| compound | space group | case | theory | remark | result | expt. |
|---|---|---|---|---|---|---|
| orthorhombic Ni-Au-Cu-Sn compound NiAu$_2$CuSn$_2$ | Immm, No. 71 | - | GGA-PBEsol | - | average volume per atom 17.3 Å3/atom | - |
| tetragonal ordered CuSn$_{0.5}$Si$_{0.5}$P$_2$ | I$\bar{4}$, No. 82 | - | GGA-PBEsol | - | lowest zone-center optical phonon frequency (negative if imaginary) 91.68 cm-1 | - |
| trigonal PbGeSi | P$\bar{3}$m1, No. 164 | under biaxial strain of +2.4% in the (0001) plane | r²SCAN | - | (0001) out-of-plane strain -3.495 % | - |
| tetragonal Mg-Hf-Pt-Zn compound MgHfPtZn | P4$_2$/mmc, No. 131 | under biaxial strain of +3.6% in the (001) plane | r²SCAN | - | a 4.717 Å; c-axis lattice parameter 6.236 Å; theoretical density 11.09 g/cc; avg. NN distance r$_{NN}$ 2.827 Å; shortest Zn–neighbor distance in the first coordination shell 2.827 Å; longest Zn bond length in the first coordination shell 2.827 Å | - |
| cubic Cs$_2$CuIrCl$_6$ (cesium copper iridium chloride) | Fm$\bar{3}$m, No. 225 | - | r²SCAN | - | average volume per atom 24.6 Å3/atom | - |
| A-type yttrium(III) oxide | - | ε_[1$\bar{1}$00] = -2.4%, uniaxial | HSE | - | calculated minimum direct energy gap 6.059 eV; directionally averaged hole effective mass (harmonic mean) 0.895 mₑ; E$_{strain}$ 2.295 meV atom⁻¹; stress along the uniaxial loading direction (positive for tension) -2.390 GPa | unstrained Y2O3 (bixbyite, Ia-3): band gap = 5.5 eV |
| tetragonal Ba$_5$As$_2$OSe | P4/mmm, No. 123 | - | HSE | - | calculated bandgap energy 1.26 eV | - |
| rhombohedral C$_4$F$_6$ | R$\bar{3}$m, No. 166 | at a pressure of 3 GPa | HSE06+D3 | - | average volume per atom 11.5 Å3/atom | - |
| orthorhombic ordered Cs$_2$GeCl$_2$I$_{0.5}$Br$_{1.5}$ | Amm2, No. 38 | - | MACE-MPA-0 (machine-learned potential) | - | average volume per atom 38.9 Å3/atom | - |
| monoclinic gadolinium dicarbide | C2/m, No. 12 | - | GGA-PBEsol | - | bulk elastic modulus 110 GPa | - |
| orthorhombic silicon(IV) selenide | Ibam, No. 72 | ε_[100] = -0.75%, uniaxial | r2SCAN+D3(BJ) | doubtful: it relaxed to a cell whose proportions differ from the given one's by over 8% | m$_e$* 0.68 mₑ | - |
| tetragonal ordered In$_{2.5}$Ga$_{0.5}$Te$_4$ | I$\bar{4}$, No. 82 | ε_[001] = +3%, uniaxial | HSE | - | calculated bandgap energy 0.00 eV | - |